DFT results

cubic diamond (carbon), -1.2% biaxial strain in the (110) plane by SCC-DFTB (tight binding) -> calculated band gap 6.9 eV [observed: unstrained C (diamond, Fd-3m): band gap = 5.47 eV]
NbVO5 (Ama2, No. 40) by HSE -> calculated band gap 3.5 eV
Ba3Lu4O9 (R3, No. 146), -0.75% uniaxial strain along [1-100] by HSE -> calculated band gap 5.0 eV [observed: unstrained Ba3Lu4O9 (R3): band gap = 5.64 eV (powder, diffuse reflectance)]
Rb2CdF2Cl2 (I4/mmm, No. 139) by HSE (remark: without LO-TO splitting) -> highest Γ-point phonon frequency 287 cm-1
SrAu5 (F-43m, No. 216) by HSE (remark: doubtful) -> near-Fermi-level density of states (DOS, window half-width ≈ 0.2 eV) 0.297 states/eV per atom
AgYScAl (F-43m) by HISS -> calculated band gap 0.0 eV
Zr2Ti2PbSb (I4mm) by GGA-PBEsol (remark: without LO-TO splitting) -> highest Γ-point phonon frequency 293 cm-1
CdAg (I41/amd, No. 141), on the lattice of AuAg by r²SCAN -> near-Fermi-level density of states (DOS, window half-width ≈ 0.2 eV) 0.268 states/eV per atom, mean Fermi velocity ⟨v_F⟩ 14.12 10⁵ m/s, polarization-averaged intraband plasma energy 9.539 eV, ab-plane unscreened plasma frequency 9.532 eV, Drude plasma energy ħω_p along the c axis 9.553 eV, ρ_0λ averaged over transport directions 8.445 10⁻¹⁶ Ω m²